DFT results

r2SCAN predicts that the (11-20) Ru3V2Ge2 surface [R3m] (8.3 Å thick film) has a calculated electronic band gap of 0.00 eV.
r2SCAN gives PdPtFeV [I-4m2] (remark: doubtful) a calculated electronic band gap of 0.00 eV.
r2SCAN+SOC gives Ru3Ti5 [P4/mmm] a calculated electronic band gap of 0.00 eV.
HSE06 gives the (110) ordered HgSe0.5Te0.5 surface [Pmn2_1] (12.0 Å thick film) a calculated electronic band gap of 1.80 eV.
GW (G₀W₀@r2SCAN) gives SnSe [I4/m] a calculated electronic band gap of 1.75 eV. When SnSe (orthorhombic layered, Pnma) is measured, the band gap is 0.98 eV (80 K, optical absorption).
HSEsol gives NiPd2 [I4/mmm] a calculated electronic band gap of 0.00 eV.
vdW-DF-C09 predicts that Ir10CoAu [C2/m] has a calculated electronic band gap of 0.00 eV.
HSE12s gives SnAu2SrSe4 [I222] a calculated electronic band gap of 1.02 eV.
HSE12s predicts that the (110) Ga2IrZr surface [Cmcm] (7.7 Å thick film) has a calculated electronic band gap of 0.00 eV.
r2SCAN gives the (010) ordered Sn0.4Ge0.6Te surface [Cm] (6.4 Å thick film) a calculated electronic band gap of 0.42 eV.
HSE06+D3(BJ) predicts that a sheet of TaSe2 [P-6m2] (1 layer) has a calculated electronic band gap of 0.00 eV. In experiments on bulk TaSe2 (phase not stated), the band gap is 0 eV (a metal, no gap).
r2SCAN predicts that CuSc2S [Cmcm] has a calculated electronic band gap of 0.00 eV.
PBEsol gives the (111) cubic potassium hexabromoiridate surface (11.7 Å thick film) a calculated electronic band gap of 0.00 eV.
WC predicts that FeAsTe [P2_1/c] has a calculated electronic band gap of 0.56 eV.
rVV10 gives the (001) surface of MgZrCo [Cmcm] (11.9 Å film) a calculated electronic band gap of 0.00 eV.
PBEsol gives the (11-20) Li2Ba2SbBi surface [P-6m2] (4.9 Å thick film) a calculated electronic band gap of 0.61 eV.
LAK predicts that the (001) surface of LiCaAs [P4/nmm] (13.7 Å film) has a calculated electronic band gap of 1.15 eV.
HSE06 predicts that the (010) Cs2GeSeTe surface [P2_1/m] (8.8 Å thick film) has a calculated electronic band gap of 1.47 eV.
r2SCAN predicts that the (101) Pt4RhV5 surface [P4/mmm] (10.6 Å thick film) has a calculated electronic band gap of 0.00 eV.
PBEsol gives the (110) surface plane of lautite (CuAsS) (3.6 Å thick film) a calculated electronic band gap of 0.00 eV.
LDA predicts that Ni3Ru4Cu [P2/m] has a calculated electronic band gap of 0.00 eV.
rev-vdW-DF2 gives the (100) Pd4PtNb surface [Cmmm] (5.9 Å thick film) a calculated electronic band gap of 0.00 eV.
PBEsol gives PtRhMo [I4mm] a calculated electronic band gap of 0.00 eV.
HSE06 predicts that RhAsS [P2_13] has a calculated electronic band gap of 1.96 eV. In the lab, RhAsS (phase not stated) shows a band gap of 1.2 eV.